Calculated properties

hexagonal lanthanum gold antimonide (LaAuSb) (space group P63mc, no. 186) was studied in DFT-r2SCAN, where its V/N equals 27 A^3/atom. When LaAuSb (P63/mmc) is measured, the volume is 26.13 Å³/atom (295 K, diffraction).